Calculated properties

| crystal | symmetry | experiment | functional | remark | volume per atom [Å³/atom] |
|---|---|---|---|---|---|
| β-molybdic anhydride | - | MoO3 (Pnma): volume = 12.69 Å³/atom (diffraction) | r2SCAN | - | 13.2 |
| CoAl₃ | P6₃/mmc, hexagonal | - | MS-B86bl | - | 14.0 |
| WCdInF6 | P312 | - | PET-OMat-S (machine-learned potential) | doubtful: it relaxed to a cell whose proportions differ from the given one's by over 8% | 24.5 |
| SnSi3O8 | Immm | - | r2SCAN | - | 8.9 |
| YBrCl₂ | P1, triclinic | - | PET-OMAD-S+D3(BJ) (machine-learned potential) | - | 29.5 |
| Ta₃TiW₄ | Cmmm, orthorhombic | - | r2SCAN | - | 16.6 |
| BaLaZn2Ge2 | P-3m1 | - | rMS-RPBEl | - | 25.5 |
| WSe2 | P63mc | WSe2 (P63/mmc): volume = 20.26 Å³/atom (diffraction) | GFN1-xTB (tight binding) | doubtful: it relaxed to a cell whose proportions differ from the given one's by over 8% | 18.8 |